Calculated properties

| compound | symmetry | functional | remark | result | measured |
|---|---|---|---|---|---|
| AlB2-type manganese diboride | - | rVV10 | - | μ_spin(Mn) 2.11 μB | ordered moment 2.6 μB (powder, for Mn, neutron diffraction) |
| hübnerite (manganese(II) tungstate) | - | PBE0 | - | μ_spin(Mn) 4.20 μB | ordered moment 4.6 μB (for Mn, at a low temperature, by neutron powder diffraction, on a polycrystal) |
| hexagonal holmium manganite | #185 | HSE06+D3 | 4f moments left out | μ_spin(Mn) 3.22 μB | ordered moment 3.1 μB (for Mn, 2 K, neutron powder diffraction) |
| spinel zinc manganese oxide | - | optB88-vdW | - | μ_spin(Mn) 3.09 μB | - |
| thortveitite-type Mn2P2O7 | C2/m | PBE+D3 | D3 may have made this false | μ_spin(Mn) 4.12 μB | - |
| full-Heusler Ru2MnGe | - | r2SCAN0 | - | μ_spin(Mn) 3.92 μB | ordered moment 3.8 μB (for Mn, neutron diffraction) |
| spessartine garnet Mn3Al2Si3O12 | - | B3LYP | - | μ_spin(Mn) 4.35 μB | - |
| half-Heusler MnIrSn | - | PBE | - | μ_spin(Mn) 3.51 μB | - |
| tetragonal dimanganese boride | - | HSE06+D3 | - | μ_spin(Mn) 3.47 μB; μ_spin(B) 0.39 μB | - |
| Mn2Al3Si3O11(OH)3 | #11 | PBE+D3 | D3 may have made this false | μ_spin(Mn) 4.15 μB | - |
| iseite (Mn2Mo3O8) | - | optB86b-vdW | - | μ_spin(Mn) 3.88 μB; μ_spin(Mo) 0.01 μB | ordered moment 4.2 μB (for Mn, with the two Mn sites' moments constrained to be equal, at 2 K, by neutron diffraction, on a powder) |
| crednerite (CuMnO2) | - | PBE+U | - | μ_spin(Mn) 3.48 μB | ordered moment 3.03 μB (for Mn, roughly, at 4 K, by neutron diffraction, on a powder) |
| MnBr2 | P-3m1 | BLYP | it relaxed far from the starting structure | μ_spin(Mn) 4.42 μB | ordered moment 5 μB (CdI2 type, for Mn) |